First-principles data

formula  symmetry  case  method  remark  result  measured
B8P6SbAs  Amm2  -3.6% uniaxial strain along [001], other dimensions held  r2SCAN  -  conduction-band effective mass 0.29 m_0  -
Cd5BeSe4Te2  P3m1  -  PET-OMat-S+D3(BJ) (machine-learned potential)  without LO-TO splitting  top zone-centre optical mode 518 cm⁻¹  -
orthorhombic LiVPO₅  -  -  PET-OMat-S+D3(BJ) (machine-learned potential)  -  mean atomic volume 10.6 Å3/atom  -
MgLa₂SiO₆  R3̄  -  HSE06  -  E_form -3.33 eV atom⁻¹  -
C₁₀H₈Br₂Cl₂N₂Pt  P1̄  -  r2SCAN+D3(BJ)  -  unit-cell parameter a 3.939 angstrom; unit-cell edge length b 8.304 angstrom; c-axis lattice parameter 10.13 angstrom; theoretical density 3.012 g/cm3; average nearest-neighbor distance ⟨d_NN⟩ 1.327 angstrom; shortest C nearest-neighbour distance 1.080 angstrom  -
cubic KCdF₃  -  -  HSE06  -  conduction-band effective mass 0.47 m_0  -
B1 ZnO  -  -1.5% uniaxial strain along [111]  r2SCAN  -  conduction-band effective mass 0.22 m_0  unstrained ZnO (P63mc): electron mass 0.26 m_e
YCu₂GeP  I4mm  on the lattice of YRu2GeP  r2SCAN  doubtful  density of states within about 0.2 eV of the Fermi energy 0.359 states/eV per atom  -
LaMnSiN  P4/nmm  no spin  r2SCAN  -  calculated band gap 0.00 eV  -
manganese hydride (MnH₂)  I4/mmm  -  PBEsol  not the ground state  unit-cell parameter a 2.901 angstrom; c-axis lattice parameter 4.042 angstrom; theoretical density 5.560 g/cm3; average nearest-neighbor distance ⟨d_NN⟩ 1.768 angstrom; shortest H nearest-neighbour distance 1.768 angstrom; d_max from H to its first coordination shell 1.768 angstrom  -
intermetallic Co₂Ni₃  Immm  -  PBEsol  doubtful  largest on-site spin moment 1.686 μ_B  -
C₃₀H₁₂O₄  P1̄  at 4 GPa  HSE06+D3(BJ)  -  calculated E_g^dir 1.742 eV  C30H12O4 (P-1): optical gap 2.2 eV (film, UV-vis absorption onset)
K4Li2AlGaP4  I222  at 8 GPa  PBEsol  -  conduction-band effective mass 0.61 m_0  -
GaSb₂Se  R3m  -  vdW-DF-cx  -  density of states within about 0.2 eV of the Fermi energy 0.435 states/eV per atom; average Fermi velocity 6.205 10⁵ m/s  -
Pb₂CuFeO₃S  P4/nmm  -  r2SCAN  -  total magnetic moment per atom 0.60 μB/atom  -
1T-PtSe₂  P3̄m1  -  RPA@r2SCAN  -  E_form -0.41 eV atom⁻¹  -
PtS₂Cl₆  P1̄  at 4 GPa  r2SCAN+D3(BJ)  -  mean atomic volume 21.3 Å3/atom  -
sodium lithium zinc oxide (NaLiZnO₂)  P3m1  -  r2SCAN  -  conduction-band effective mass 0.32 m_0  -
Ag2CuInS4  I-42m  +1.6% biaxial strain in the (001) plane  r2SCAN  -  mean atomic volume 22.1 Å3/atom  -
yttrium silver silicide (YAgSi)  P6̄2m  -  SCAN  -  density of states within about 0.2 eV of the Fermi energy 0.134 states/eV per atom  -
zinc hafnium lead oxide (Zn₂HfPbO₆)  R3  on the lattice of Zn2HfSnO6  HSE06  -  calculated band gap 2.74 eV  -
Rb3K2CuAsP  R3m  -  HSE06  -  mean atomic volume 32.4 Å3/atom  -
nickel indium tin antimonide (Ni₄In₂SnSb)  Pm  -  PBEsol  -  density of states within about 0.2 eV of the Fermi energy 0.457 states/eV per atom  -
D022-TiNi₃  -  -  LDA  -  mean atomic volume 11.0 Å3/atom  TiNi3 (P63/mmc): volume 11.67 Å³/atom (diffraction)
ScB₆As₇  R3  on the lattice of AlB6As7  r2SCAN  -  arithmetic mean of the Voigt and Reuss shear moduli 50.33 GPa; aggregate Young's modulus Y (VRH) 133.9 GPa; elastic stiffness constant C11 188.1 GPa; elastic stiffness constant C12 87.48 GPa; elastic stiffness constant C13 96.01 GPa  -
CoIr3Ge2  P-6m2  at 4 GPa  PET-OMAD-S (machine-learned potential)  -  mean atomic volume 13.3 Å3/atom  -
CsSrCaO₆Cl  R3  -  SCAN  doubtful: it includes the strain energy of another functional's geometry  E_form -1.26 eV atom⁻¹  -
intermetallic Ag₅RhPt₂  P3m1  -  r2SCAN-L  -  calculated band gap 0.00 eV  -
intermetallic MoCu₃  Pmmn  -  MACE-MPA-0 (machine-learned potential)  -  E_form 0.34 eV atom⁻¹  -
TiVNi8  Pmmm  -  PBEsol  -  density of states within about 0.2 eV of the Fermi energy 1.384 states/eV per atom  -
Na3CaYTe4  P-43m  -  PET-OMat-S (machine-learned potential)  -  mean atomic volume 38.9 Å3/atom  -
yttrium scandium antimonide (Y₅Sc₃Sb₈)  R3̄m  -  MACE-MPA-0 (machine-learned potential)  -  bulk modulus B 61 GPa  -